## KCoP₂O₇ (space group P1̄)
PBE+U results
lattice constant a: 6.683 Å
lattice constant b: 6.771 Å
lattice constant c: 7.254 Å

## InGa₂NAs₂ (space group P3m1)
SevenNet-l3i5 (machine-learned potential) results
bulk modulus: 63 GPa

## IrNiCu₂ (space group P4mm)
GGA-PBEsol results
density: 13.16 g/cm³
mean distance to the nearest neighbour: 2.507 Å
lattice constant a: 2.611 Å
lattice constant c: 6.996 Å
mean distance from the Ir site to its 12 nearest neighbours: 2.595 Å

## Pb₂SnTiO₆ (space group I4/m), +2% isotropic strain within the (100) plane
GGA-PBE results
lattice constant c: 8.328 Å
density: 8.312 g/cm³
mean distance to the nearest neighbour: 2.135 Å
shortest distance from Sn to its first shell of neighbours: 2.088 Å
longest distance from Sn to its first shell of neighbours: 2.130 Å
strain normal to the (100) plane: -1.676 %

## SnGe (space group Fmmm), sheared by +2.4% between the [100] and [010] axes
r²SCAN results
density of states within about 0.2 eV of the Fermi level: 0.347 states/eV per atom
mean Fermi velocity: 9.459 10⁵ m/s
energy relative to the unstrained cell: 0.994 meV/atom
shear stress: 0.694 GPa

## AuRuC2O6 (space group R-3)
MACE-MPA-0 (machine-learned potential) results
remark: doubtful: it relaxed to a cell whose proportions differ from the given one's by over 8%
elastic constant C11: 166.3 GPa
elastic constant C12: 85.16 GPa
elastic constant C13: 67.70 GPa
elastic constant C33: 77.05 GPa
elastic constant C44: -2.28 GPa

## WS3 (space group Pm-3m), +2.4% biaxial strain in the (111) plane
GFN1-xTB (tight binding) results
energy relative to the unstrained cell: 10.91 meV/atom
mean in-plane stress, positive in tension: 2.749 GPa

## Sc₂GeSiO₇ (space group Cm), -0.8% isotropic strain within the (001) plane
PET-OMat-S (machine-learned potential) results
volume: 12 Å³/atom

## BAs (space group P6₃/mmc), +4.5% uniaxial deformation along [112̄0], cell otherwise fixed
vdW-DF results
remark: without LO-TO splitting
highest zone-center phonon: 729 cm-1
experiment: unstrained BAs (zinc blende, F-43m): highest zone-centre phonon 697.7 cm⁻¹ (single crystal, Raman spectroscopy)

## TaGe₂ (space group I4/mmm), +3% axial strain in the [100] direction
GGA-PBEsol results
density of states within about 0.2 eV of the Fermi level: 0.268 states/eV per atom
mean Fermi velocity: 7.976 10⁵ m/s
energy relative to the unstrained cell: 8.646 meV/atom
uniaxial stress, positive in tension: 5.478 GPa

## Eu₂WB₂ (space group P4₂/mnm)
PBE+U results
formation energy: 0.3 eV/atom

## In₆Ga₂Te₇S (space group Amm2)
LDA results
volume: 28 Å³/atom

## WSTe (space group R3m)
GW (G0W0 from PBE) results
calculated band gap: 0.8 eV

## In4BP5 (space group Cm), +2% biaxial strain in the (001) plane
GGA-PBE results
remark: doubtful: the gap is so narrow that the bands may be inverted
hole mass (harmonic mean over directions): 0.115 m_e

## CuSe (space group P4/nmm), +1.6% uniaxial strain along [110]
PBE+D3(BJ) results
volume: 18 Å³/atom
experiment: unstrained CuSe (P63/mmc): volume 19.31 Å³/atom (diffraction)

## AlNbO₄ (space group P4̄m2)
GGA-PBEsol results
volume: 10 Å³/atom

## HfGe4SiN8 (space group C2/m), -2.25% uniaxial strain along [001]
GGA-PBEsol results
calculated band gap: 0.9 eV

## GeTiO3 (space group Amm2)
GW (G0W0 from PBE) results
calculated smallest direct gap: 4.067 eV

## CoNiAl₂ (space group P4/mmm), -1.2% isotropic strain within the (110) plane
EAM (force field) results
volume: 13 Å³/atom

## WMoSe₆ (space group Pmma), pressurized to 0.5 GPa
GFN1-xTB (tight binding) results
remark: doubtful: it relaxed to a cell whose proportions differ from the given one's by over 8%
volume: 31 Å³/atom

## NbW₂Mo₃S₆Se₆ (space group P6̄2m), -1.5% axial strain in the [0001] direction
rev-vdW-DF2 results
lattice constant a: 5.660 Å
lattice constant c: 12.35 Å
density: 6.859 g/cm³
mean distance to the nearest neighbour: 2.479 Å
shortest distance from W to its first shell of neighbours: 2.424 Å
longest distance from W to its first shell of neighbours: 2.424 Å

## BiSbS₃, ultrathin sheet, uniaxial strain εyy = +1.5%, y in-plane and ⊥ shortest lattice vector
GGA-PBEsol results
mean distance to the nearest neighbour: 2.724 Å
height between the outermost atoms: 6.495 Å
shortest distance from Bi to its first shell of neighbours: 2.712 Å
longest distance from Bi to its first shell of neighbours: 2.954 Å
transverse strain in the plane: -0.394 %

## TiSSe, ultrathin sheet, uniaxial strain εyy = -1.5%, y in-plane and ⊥ shortest lattice vector
GFN1-xTB (tight binding) results
energy relative to the unstrained cell: 1.175 meV/atom
uniaxial stress, positive in tension: -0.620 N/m

## Pb₃HfTi₂O₉ (space group Cmmm)
GGA-PBEsol results
formation energy: -2.5 eV/atom